| crystal | space group | system | method | remark | result | expt. |
|---|---|---|---|---|---|---|
| WC-type NbN | - | - | PBE | - | cell volume per atom 11.0 A^3/atom | volume 10.44 Å³/atom (diffraction) |
| BaHCl | P6$_3$/mmc | - | r2SCAN | - | lowest optical-branch frequency at the BZ center (negative for an imaginary mode) 68.22 1/cm | - |
| GaCo$_5$Pr$_3$ | Imma | - | PBE | 4f levels left out | calculated k-mesh bandgap (can be wider than the actual bandgap, values under 0.1 eV given as 0) 0.00 eV | - |
| Hg$_3$AsSe$_4$I | P6$_3$mc | - | RPBE | - | orientationally averaged effective hole mass (harmonic average) 1.110 mₑ | - |
| HfNF | F-43m | - | PET-MAD-S 1.6+D3(BJ) (machine-learned potential) | - | polycrystalline shear modulus in the Voigt-Reuss-Hill approximation 79.26 GPa; modulus of elasticity (Hill average) 213.6 GPa; stiffness matrix element C11 478.2 GPa; stiffness matrix element C12 110.4 GPa; stiffness matrix element C44 41.48 GPa; Poisson's ratio from the Hill-averaged bulk and shear moduli 0.347 | - |
| Hf$_3$ZrSi$_4$ | Pmmm | - | PBEsol | - | formation energy -0.57 eV per atom | - |
| α-CsCl | Pm-3m | - | PBE | - | polycrystalline shear modulus in the Voigt-Reuss-Hill approximation 9.46 GPa; modulus of elasticity (Hill average) 24.66 GPa; stiffness matrix element C11 40.10 GPa; stiffness matrix element C12 11.28 GPa; stiffness matrix element C44 7.09 GPa | shear modulus 10 GPa, Young's modulus 25 GPa (cubic, 293 K, polycrystal average from single-crystal data), C11 36.4 GPa (cubic, 298 K), C12 9.2 GPa (cesium chloride), C44 8.04 GPa (CsCl type, single crystal, 298 K, adiabatic) |
| V2Se5 | Pbam | at 3 GPa | LDA | - | magnetization M 0.01 μB per atom | - |
| ZrVC2 | R-3m | - | r2SCAN | - | cell volume per atom 10.9 A^3/atom | - |
| BeLi$_2$SiO$_4$ | Pc | +1.5% uniaxial strain along [010] | PBEsol | - | cell volume per atom 8.9 A^3/atom | unstrained BeLi2SiO4 (Pc): volume 8.88 Å³/atom (diffraction) |
| ZrHfN$_2$ | P-6m2 | - | PBE | - | cell volume per atom 11.9 A^3/atom | - |
| Pt3Ge | C2/m | at 12 GPa | PBE | doubtful | N(E) within ~0.2 eV of E$_F$ 0.243 states/eV per atom | - |
| Hf3Ge | Pm-3n | - | r2SCAN | - | N(E) within ~0.2 eV of E$_F$ 1.077 states/eV per atom; polycrystalline shear modulus in the Voigt-Reuss-Hill approximation 50.94 GPa; modulus of elasticity (Hill average) 133.9 GPa; stiffness matrix element C11 237.1 GPa; stiffness matrix element C12 61.35 GPa; stiffness matrix element C44 34.79 GPa | - |
| NbSb2 | C2/m | +1.6% biaxial strain in the (010) plane | MACE-MPA-0 (machine-learned potential) | - | E$_{strained}$ − E$_{unstrained}$ 6.407 meV atom⁻¹; direction-averaged in-plane stress σ$_{ip}$ (positive for tension) 2.783 GPa | - |
| Zn$_2$SSe | P3m1 | +1% uniaxial strain along [0001] | PBEsol | - | mean ε$_{trans}$ -0.247 % | - |
| NaZnP | P63mc | on the lattice of NaSnP | PBEsol | - | N(E) within ~0.2 eV of E$_F$ 0.139 states/eV per atom | - |